DFT-PBEsol predicts that Ge₂Bi₂Te₅ (Cm) (-0.8% biaxial strain parallel to (100)) has a volume per atom of 30.9 Å3/atom. DFT-PBEsol gives In₆AgZnAu₄Y₄La₂ (Imm2) a volume per atom of 22.9 Å3/atom. DFT (LDA) gives CoLaGe (P4/nmm) a volume per atom of 19.2 Å3/atom. Measurements on it find a volume of 20.60 Å³/atom (diffraction). r²SCAN+D3(BJ) gives Zr₄Mg₅ (I4/mmm) a volume per atom of 22.3 Å3/atom. DFT-PBEsol gives Ge₂BiSbS₆ (Cm) a volume per atom of 21.4 Å3/atom. PET-OMAD-S (machine-learned potential) predicts that NbTiGe₂Si₂ (C2) (-0.8% uniaxial deformation along [010]) has a volume per atom of 14.8 Å3/atom. DFT-r2SCAN predicts that Pb6SSeTe4 (Cm) (-3% biaxial strain in the (100) plane) has a volume per atom of 31.4 Å3/atom. DFT-r2SCAN gives Sn3Si5 (Pmm2) a volume per atom of 25.1 Å3/atom. PET-OMat-S (machine-learned potential) predicts that ordered In₀.₅Ga₀.₅Sb (P-4m2) has a volume per atom of 26.5 Å3/atom. r²SCAN+D3(BJ) predicts that PtSnTiSe₆ (P3m1) (-1% uniaxial deformation along [1-100]) has a volume per atom of 23.2 Å3/atom. MACE-MPA-0 (machine-learned potential) predicts that Na2ZnSnSe4 (I-42m) (at 1 GPa) has a volume per atom of 24.5 Å3/atom. DFT-r2SCAN gives CuMgBa (P4/nmm) (-1% biaxial strain parallel to (001)) a volume per atom of 30.1 Å3/atom. DFT-PBEsol predicts that HgZnRu₂Sc₈ (I4/mmm) has a volume per atom of 20.1 Å3/atom. DFT-r2SCAN predicts that MgGeF₆ (P-31c) has a volume per atom of 11.2 Å3/atom. PET-MAD-S 1.6 (machine-learned potential) predicts that CaSeF₆ (C2/m) has a volume per atom of 16.6 Å3/atom. DFT-PBEsol predicts that Ni2Si (Pnma) (+2% uniaxial strain along [010]) has a volume per atom of 10.7 Å3/atom. Experimentally, unstrained Ni2Si (Pnma) has a volume of 10.87 Å³/atom (diffraction).